1. orthorhombic BaO₈Cl₂ (Fddd), N_O defect (2-fold site), 1/32 substitution: DSH (remark: doubtful) calculated widest gap near the Fermi level 5.713 eV
2. monoclinic Cs₃RbAg₂Bi₂ (Pm), K_Cs defect (site 1 of 3), 5.56% K substitution: HSE06 calculated widest gap near the Fermi level 1.222 eV, calculated gap between filled and empty levels 1.222 eV
3. zircon-type ZrSiO₄: r²SCAN+rVV10 calculated widest gap near the Fermi level 5.217 eV, calculated gap between filled and empty levels 5.217 eV [experiment: band gap = 6.5 eV (body-centred tetragonal, approximate)]
4. Ga5Al2As2Sb5 (P1): HSE06 calculated widest gap near the Fermi level 0.827 eV, calculated gap between filled and empty levels 0.827 eV
5. Na3Mg2BiO6 (C2/m), neutral Bi-on-Mg antisite, 36-atom cell: DD-r²SCANH (remark: doubtful) calculated widest gap near the Fermi level 2.256 eV
6. beta-MgMoO₄, Ti_Mo defect (site 1 of 2), 1/4 substitution: r²SCAN calculated widest gap near the Fermi level 2.771 eV, calculated gap between filled and empty levels 0.910 eV [experiment: undoped MgMoO4 (C2/m): band gap = 4.97 eV (single crystal, optical absorption edge)]
7. hexagonal Tl₃PO₄ (P6₃), Pb_Tl defect, 8.33% Pb substitution: TASK calculated widest gap near the Fermi level 3.918 eV, calculated gap between filled and empty levels 0.000 eV
8. monoclinic Ti₃GeO₈ (P2), neutral V_O defect (site 3 of 4), cell size N_atoms = 24: HSE06 calculated widest gap near the Fermi level 2.818 eV, calculated gap between filled and empty levels 2.818 eV
9. monoclinic BaAgAuSnSe₄ (C2), neutral V_Sn defect, cell size N_atoms = 32: r²SCAN calculated widest gap near the Fermi level 0.559 eV, calculated gap between filled and empty levels 0.043 eV
10. calcium titanate-type MgAl₂O₄: AK13 calculated widest gap near the Fermi level 6.846 eV, calculated gap between filled and empty levels 6.846 eV
11. M'-type LuTaO₄: PBEsol calculated widest gap near the Fermi level 3.982 eV, calculated gap between filled and empty levels 3.982 eV
12. Pt3Se4Te2, neutral Se vacancy (site 1 of 4) in a sheet, 27-atom cell: HSE06 (remark: doubtful) calculated widest gap near the Fermi level 0.306 eV, calculated gap between filled and empty levels 0.306 eV
13. monoclinic Zn₂SnSi₂O₈ (C2/m), neutral Hᵢ defect, cell size N_atoms = 26: HSE06 calculated widest gap near the Fermi level 2.862 eV, calculated gap between filled and empty levels 0.000 eV
14. AgInSiSe4 (I-4): rVV10 calculated widest gap near the Fermi level 1.116 eV, calculated gap between filled and empty levels 1.116 eV
15. HfZrS4, sheet: sX-LDA calculated widest gap near the Fermi level 1.684 eV, calculated gap between filled and empty levels 1.684 eV
16. MoO₃-II, P_Mo defect, 6.25% P substitution: HSE12 (remark: doubtful) calculated widest gap near the Fermi level 2.927 eV [experiment: undoped MoO3 (Pnma): band gap = 2.8 eV (powder, diffuse reflectance)]